First-principles data

crystal; symmetry; system; method; remark; result; observed
L10 NiFe; -; (001) biaxial strain, ε = -4.5%; EAM (force field); -; lowest zone-center optical phonon frequency (negative if imaginary) 335.9 cm^-1; -
Zr₂Ti₂Hf₃Si₅; C2; -; PET-OMat-S (machine-learned potential); -; volume 18 A^3/atom; -
PbSnSeTe; R3m; at 3 gigapascals; PET-OMAD-S (machine-learned potential); -; lowest zone-center optical phonon frequency (negative if imaginary) 64.68 cm^-1; -
cuprite Cu₂O; -; (001) biaxial strain, ε = -1.2%; AM05; without LO-TO splitting; highest Γ-point phonon frequency 666 cm^-1; unstrained Cu2O (cuprite, Pn-3m): highest zone-centre phonon 605 cm⁻¹ (single crystal, infrared reflectance with Kramers-Kronig transformation)
Mn₂STe; R3̄m; +2.4% uniaxial strain parallel to [0001]; PBE; -; magnetic moment per atom 0.0 μB/atom; -
AlBAs₂; R3m; -; GLLB-SC; -; hole effective mass mh* harmonically averaged over directions 0.216 m0; -
NiCu; I4₁/amd; -; r2SCAN; doubtful: it includes the strain energy of another functional's geometry; E_form 0.1 eV atom⁻¹; -
Sr₂ZnWO₆; P2₁/c; (001) biaxial strain, ε = -2%; LDA; doubtful; E_strain 6.603 meV atom⁻¹; -
HfZrSi₂; Pmc2₁; shear strain of +2.4% between the [001] and [010] directions; PBE; -; "electronic density of states near the Fermi level (within about 0.2 eV) 0.255 states/eV per atom; E_strain 3.023 meV atom⁻¹; τ 2.301 GPa"; -
HfVN₂; P4/mmm; ferromagnetic; HSE06; -; calculated band gap 0.0 eV; -
Rb2HgCrF6; Fm-3m; -; SevenNet-l3i5 (machine-learned potential); -; volume 19 A^3/atom; -
Tl₅Ga₃; C2/m; -; PBEsol; -; volume 25 A^3/atom; -
PbSi₄C₅; R3m; (0001) biaxial strain, ε = -2.4%; PET-OMat-S (machine-learned potential); without LO-TO splitting; highest Γ-point phonon frequency 914 cm^-1; -
Hf₂ZrS₂Se₄; Cm; at 8 gigapascals; PET-MAD-S 1.6+D3(BJ) (machine-learned potential); -; volume 21 A^3/atom; -
Al₂AsSb; R3m; -; LDA; without LO-TO splitting; highest Γ-point phonon frequency 365 cm^-1; -
GaAl₅Sb₆; Pm; -; HSE06@PBE; -; calculated band gap 1.4 eV; -
TlRbSn₂I₆; P4/mmm; -; PBE; -; hole effective mass mh* harmonically averaged over directions 0.045 m0; -
Ta2O5; Cmmm; -; GW (G0W0@PBE); -; calculated band gap 3.3 eV; Ta2O5 (phase not stated): band gap 4.0 eV (n-type)
K2Fe2As2O9; P-1; -; PBE+U; -; volume 18 A^3/atom; -
2H-WTe₂; P6₃/mmc; -; rev-vdW-DF2; -; calculated smallest valence-to-conduction band gap at the same k-point 1.004 eV; -
NaC12; -; sheet; PBE; doubtful; electronic density of states near the Fermi level (within about 0.2 eV) 0.094 states/eV per atom; -
CdZnSSe; P3m1; -; Stillinger-Weber (force field); -; volume 24 A^3/atom; -
ScGaN₂; R3̄m; -; r2SCAN+rVV10; -; "single-crystal elastic constant C13 102.8 GPa; single-crystal elastic constant C33 463.2 GPa; single-crystal elastic constant C44 95.94 GPa; isotropic Poisson ratio (VRH) 0.282; longitudinal wave speed cL in a polycrystal 8.204 km s⁻¹; vt (polycrystal) 4.524 km s⁻¹"; -
MoReS₄; P6̄m2; at 2 gigapascals; PBE+D3(BJ); -; volumetric strain -3.343 %; -